Computed values

Formula & Space group & System & Method & Result & lab value \\
\hline
YFe$_{3}$ & R$\bar{3}$m & - & DFT (r2SCAN) & lattice parameter a 5.193 Å; length of lattice vector c 24.36 Å; density 6.736 g cm⁻³; mean NN distance 2.602 Å; shortest Y–neighbor distance in the first coordination shell 2.998 Å; first-shell Y bond distance (max.) 3.463 Å & a = 5.133, c = 24.6 Å (PuNi3 type) \\
orthorhombic BaTiO$_{3}$ & - & -1.2% biaxial strain in the (001) plane & DFT (PBEsol) & lattice parameter a 3.913 Å; b 5.616 Å; length of lattice vector c 5.744 Å; density 6.135 g cm⁻³; mean NN distance 2.067 Å; shortest O–neighbor distance in the first coordination shell 1.867 Å & BaTiO3 (Amm2): a = 3.99, b = 5.669, c = 5.682 Å (diffraction, on the paper's own axes); unstrained BaTiO3 (perovskite, P4mm): density = 6.02 g/cm³ \\
Si4Ge2CSn & P3m1 & P3m1 order with 8% unlike pairs & DFT (PBEsol) & lattice parameter a 3.769 Å; length of lattice vector c 12.73 Å; density 4.117 g cm⁻³; mean NN distance 2.246 Å & - \\
Mn$_{2}$CoNiGe$_{2}$ & P$\bar{6}$m2 & - & DFT (PBEsol) & lattice parameter a 4.026 Å; length of lattice vector c 5.094 Å; density 8.657 g cm⁻³; mean NN distance 2.393 Å; shortest Mn–neighbor distance in the first coordination shell 2.532 Å; first-shell Mn bond distance (max.) 2.654 Å & - \\
ZnGeN$_{2}$ & R3m & -0.8% biaxial strain in the (0001) plane & DFT (PBEsol) & lattice parameter a 3.158 Å; length of lattice vector c 15.82 Å; density 6.052 g cm⁻³; mean NN distance 1.867 Å; shortest N–neighbor distance in the first coordination shell 1.777 Å; first-shell N bond distance (max.) 2.078 Å & - \\
YScN$_{2}$ & P4/mmm & +1% uniaxial strain along [110] & DFT (PBEsol) & lattice parameter a 3.328 Å; length of lattice vector c 4.666 Å; density 5.201 g cm⁻³; mean NN distance 2.333 Å; shortest Y–neighbor distance in the first coordination shell 2.333 Å; first-shell Y bond distance (max.) 2.368 Å & - \\
ordered LiTa$_{0.5}$Nb$_{0.5}$O$_{3}$ & R3 & -1.5% biaxial strain in the (0001) plane & DFT (PBE) & lattice parameter a 5.171 Å; length of lattice vector c 14.52 Å; density 5.685 g cm⁻³; mean NN distance 1.946 Å; shortest Li–neighbor distance in the first coordination shell 2.103 Å; first-shell Li bond distance (max.) 2.310 Å & - \\
TiSiO4 & P-3m1 & - & DFT (r2SCAN) & lattice parameter a 5.423 Å; length of lattice vector c 9.501 Å; density 1.920 g cm⁻³; mean NN distance 1.686 Å & - \\